MoCu2Al [P4mm] / DFT (r2SCAN) / mean atomic volume: 13.2 Å^3/atom
In5Al2GaN8 [Cm] / PET-OMAD-S (machine-learned potential) / mean atomic volume: 13.6 Å^3/atom
rhombohedral PtSrBaSi [R3m] / DFT (PBEsol) / mean atomic volume: 33.4 Å^3/atom
Mg3Hg2Se5 [I-4m2] / hybrid DFT (HSE06) / mean atomic volume: 27.6 Å^3/atom
rhombohedral tetraaluminium tricarbide, -1.5% biaxial strain in the (11-20) plane / DFT (r2SCAN) / mean atomic volume: 11.2 Å^3/atom [experiment: unstrained Al4C3 (R-3m): volume 11.42 Å³/atom (diffraction)]
cubic GaCuPdIr [F-43m] / hybrid DFT (HSE06) / mean atomic volume: 13.5 Å^3/atom
triclinic Sn2Ti2Te3SSe4 [P1] / DFT (PBEsol) / mean atomic volume: 30.2 Å^3/atom
tetragonal PtLaAs [I41md] / hybrid DFT (HSE06) / mean atomic volume: 22.6 Å^3/atom